DFT results

Experimentally, unstrained LiBO2 (P21/c) has an optical gap of 7.56 eV (vacuum-UV transmission cutoff). When gamma-LiBO₂ (+1.5% biaxial strain in the (001) plane) is calculated with HSE06@PBE, the calculated smallest direct gap is 9.330 eV. We ran GW (G0W0@PBE) on AlB₂P₂As in I4̄m2 and found that its calculated smallest direct gap is 1.432 eV. We ran GW (G0W0@PBE) on Al₃PAs₂ in P3m1 and found that its calculated smallest direct gap is 2.852 eV. We ran B3LYP on InAl₂PAs₂ in I4̄m2 (-0.75% biaxial strain in the (001) plane) and found that its calculated smallest direct gap is 2.490 eV. We ran DFT (LDA) on BeMoO4 in F-43m and found that its calculated smallest direct gap is 4.470 eV. We ran PBE0 on GeSi3 in P-4m2 (+3.6% biaxial strain in the (110) plane) and found that its calculated smallest direct gap is 2.063 eV. When BeHgS2 in P-4m2 is calculated with DFT (LDA), the calculated smallest direct gap is 1.120 eV. We ran GW (G0W0@LDA) on orthorhombic FeS₂ (at 10 GPa) and found that its calculated smallest direct gap is 1.286 eV. When CaZn2Sb2 (P-3m1) is measured, the band gap is 0.26 eV (polycrystal, thermal gap from the Seebeck maximum). When CaZn2Sb2 in P-3m1 is calculated with DFT (r2SCAN), the calculated smallest direct gap is 0.158 eV. We ran DFT (LDA) on ZrSiC₂ in R3m and found that its calculated smallest direct gap is 0.970 eV. When MgZnTe₂ in P4̄m2 (+1% biaxial strain in the (001) plane, other dimensions held) is calculated with hybrid DFT (HSE06), the calculated smallest direct gap is 2.416 eV. In the lab, unstrained InP (cubic (-43m), F-43m) shows a band gap of 1.35 eV. We ran GW (G0W0@PBE) on zinc-blende InP (+0.75% uniaxial strain along [001]) and found that its calculated smallest direct gap is 1.256 eV. As measured, Cs3Sb (alloy, Fd-3m) has a band gap of 1.6 eV (300 K). When Cs₃Sb in P6₃/mmc is calculated with DFT-PBE (remark: doubtful: the gap is so narrow that the bands may be crossed or inverted), the calculated smallest direct gap is 0.300 eV. When vacancy-ordered double perovskite Rb₂PtCl₆ (on the lattice of Cs2PtCl6) is calculated with HSE06@PBE, the calculated smallest direct gap is 3.389 eV. When MgHgS₂ in P4̄m2 is calculated with DFT-PBEsol, the calculated smallest direct gap is 1.077 eV. We ran DFT-PBE on Rb₂SiF₆ in Fm3̄m and found that its calculated smallest direct gap is 6.957 eV.